Computed values

formula, symmetry, system, experiment, method, remark, calculated Eg [eV]
SrCaPBr, -, "(110) surface slab, approximately 9 Å thick, indexed in the ordered unit cell, with Zn on the outermost Ca sites", -, HSE06, -, 0.00
TaSiC2, P-4m2, -, -, BLYP, -, 0.00
cuprite (cuprous oxide), -, -, band gap 2.1 eV (direct), HSE03, -, 1.66
half-Heusler ZrNiSn, F-43m, "(110) surface, 8.6 Å film", "bulk ZrNiSn (half-Heusler, F-43m): band gap 0.66 eV (single crystal, ARPES)", PBEsol, -, 0.00
rocksalt lead selenide, -, -, band gap 0.28 eV (direct), HSE06, -, 0.71
InTe, I4/mcm, "(101) surface, 10.8 Å film", "bulk InTe (I4/mcm): band gap 0.22 eV (polycrystal, optical absorption)", WC, -, 0.00
tetragonal barium tetrafluorostannate, -, "free-standing 2D crystal, 1 monolayer", -, RPBE+D3, -, 4.09
magnesium germanium nitride (MgGeN2), P3m1, -, "MgGeN2 (Pna21): band gap 4.28 eV (film, optical transmittance)", PBE+D3, doubtful: the gap is so narrow that the bands may be crossed or inverted, 0.09
Zr2SnSiO8, I-4m2, -, -, HSEsol, -, 5.05
Ti2Ni2GeSi, Pmn2_1, "(100) surface, film 7.4 angstroms in thickness", -, PBE, -, 0.00
ordered Ga0.8Al0.2As, Cm, "(010) surface, film 4.1 angstroms in thickness", "Ga0.8Al0.2As (alloy, F-43m): band gap 1.76 eV (film, low temperature, -400 mV bias, photocurrent onset)", PBE0@PBE, -, 2.97
InAlO3, Cm, -, -, SCAN, -, 2.58
CdAs, Pbca, -, -, GLLB-SC, -, 0.36
CrGe2Se3, Immm, -, -, WC, -, 0.00
BaZrO2, R3m, -, -, PBEsol, doubtful: the gap is so narrow that the bands may be crossed or inverted, 0.04
Ba2ScGaO4F2, I4/mmm, -, -, LDA, -, 3.53
WMoO5, Amm2, "(010) surface, film 9.3 angstroms in thickness", -, PBEsol, -, 0.00
tetragonal BaFe2As2, I4/mmm, "(101) surface, 7.6 Å film", "bulk BaFe2As2 (phase not stated): band gap 0 eV (a metal, no gap)", PBEsol, doubtful, 0.00
WMoIn2As2, C2/m, -, -, PBE, -, 0.00
AlBN2, P-4m2, -, -, GW (G₀W₀@PBE), -, 4.52
LuCuNI, P3m1, "(11-20) surface, film 5.6 angstroms in thickness", -, PBE+D3(BJ), -, 0.95
SnSiO4, P-421m, "(100) surface, 6.7 Å film", -, HSE06@PBE, -, 3.65
MnNbP2, P-3m1, -, -, BLYP, -, 0.00
VSbO5, Pm, -, -, AM05, -, 0.44
Na6SiTe, P-6m2, -, -, LDA, -, 0.00
Ca4PAsI2, C2/m, -, -, PBE, -, 1.55
ordered CaSe0.5Te0.5, R-3m, "(11-20) surface, film 6.5 angstroms in thickness", -, LDA, -, 0.97
silica (SiO2), -, "(010) surface slab, approximately 9 Å thick, with Se on the outermost O sites", -, HSE06, -, 1.73
SbGe2, P2, -, -, PBEsol, -, 0.00
PdTe2, P-3m1, "(10-10) surface, 14.2 Å film", "bulk PdTe2 (C6, P-3m1): band gap 0 eV (a metal, no gap)", LDA, -, 0.00
lithium nitride (Li3N), P6/mmm, -, band gap 2.2 eV (300 K), HSE06@PBE, -, 2.08
gold (Au), Im-3m, "(110) surface, film 4.7 angstroms in thickness", "bulk Au (phase not stated): band gap 0 eV (a metal, no gap)", PBEsol, -, 0.00